Q: What does PBE+D3 give for hexagonal Bi$_5$Pb (space group P$\bar{6}$2m) (P = 6 GPa)?
A: The volume is 28.6 Å³ per atom.

Q: What does DFT (PBEsol) give for L12 InPt$_3$?
A: The formation energy is -0.38 eV per atom.

Task: estimate the DFT-LDA result for CdI2-type tin(IV) selenide (under biaxial strain of -0.5% in the (0001) plane).
Answer: volume 24.6 Å³ per atom
Experiment gives unstrained SnSe2 (P-3m1) a volume of 25.73 Å³/atom (diffraction).

Task: estimate the DFT (PBEsol) result for hexagonal chromium monoselenide (CrSe) (space group P6$_3$/mmc) (remark: not the ground state).
Answer: magnetic moment 1.63 μB per atom

Q: What does PBEsol+D3(BJ) give for cubic cuprous selenide (Cu$_2$Se) (space group Pn$\bar{3}$m)?
A: The electron effective mass is 0.28 electron masses.

Task: estimate the GW (G0W0 from LDA) result for antifluorite rubidium sulphide (P = 6 GPa).
Answer: calculated smallest direct gap 4.646 eV

Q: What does DFT-LDA give for rutile hafnium dioxide (remark: without LO-TO splitting)?
A: The highest zone-center phonon is 818 cm⁻¹.
As measured, HfO2 (monoclinic, P21/c) has a highest zone-centre phonon of 774 cm⁻¹ (highest Raman-active mode, Raman spectroscopy).

Task: estimate the DFT (PBEsol) result for Ti3MoSi2C6 (space group C2) (+1% biaxial strain in the (001) plane).
Answer: density of states within about 0.4 eV of the Fermi level 0.456 states/eV per atom, energy relative to the unstrained cell 1.480 meV/atom and mean in-plane stress, positive in tension 1.903 GPa

Task: estimate the DFT (PBEsol) result for monoclinic NbSi$_6$TaTi (space group P2).
Answer: formation energy -0.65 eV per atom

Q: What does r2SCAN meta-GGA give for tetragonal ordered Al$_{0.5}$Ga$_{0.5}$N (space group P4/mmm) (+0.5% uniaxial deformation along [110])?
A: The energy relative to the unstrained cell is 0.200 meV/atom and the uniaxial stress, positive in tension is 1.434 GPa.

Task: estimate the DFT (PBEsol) result for monoclinic Se$_4$TaW (space group P2/m).
Answer: density of states within about 0.2 eV of the Fermi level 0.495 states/eV per atom

Task: estimate the DFT (PBE) result for orthorhombic ordered Mg$_{0.75}$Zn$_{0.25}$O (space group Cmmm).
Answer: calculated smallest direct gap 3.202 eV

Q: What does DFT (PBEsol) give for rhombohedral ordered Si$_{0.5}$Ge$_{0.25}$Sn$_{0.25}$ (space group R3m) (remark: without LO-TO splitting)?
A: The highest zone-center phonon is 431 cm⁻¹.

Task: estimate the DFT (PBE) result for orthorhombic NbO$_4$W (space group Cmmm) (+0.75% uniaxial deformation along [001]).
Answer: density of states within about 0.2 eV of the Fermi level 0.504 states/eV per atom, energy relative to the unstrained cell 0.544 meV/atom and uniaxial stress, positive in tension 2.301 GPa

Task: estimate the r2SCAN meta-GGA result for rhombohedral GaN$_2$Y (space group R$\bar{3}$m) (remark: doubtful: it includes the strain energy of another functional's geometry).
Answer: formation energy -0.97 eV per atom

Task: estimate the DFT (PBE) result for tetragonal CdMnTe$_2$ (space group P4/mmm) (remark: not the ground state).
Answer: formation energy -0.12 eV per atom